Simulation summary

We ran DFT-r2SCAN on WTiO₅ (I4mm, #107) and found that its volume per atom is 17 Å³ per atom.

When Hg₃Au (Pm-3n, #223) is calculated with DFT-PBE, the volume per atom is 23 Å³ per atom.

We ran DFT-PBEsol on orthorhombic NbKO₃ and found that its volume per atom is 13 Å³ per atom. Experimentally, it has a volume of 12.94 Å³/atom (diffraction).

We ran GFN1-xTB (tight binding) on zincblende SiC (-0.5% biaxial strain parallel to (001)) and found that its volume per atom is 11 Å³ per atom. When unstrained SiC (F-43m) is measured, the volume is 10.35 Å³/atom (diffraction).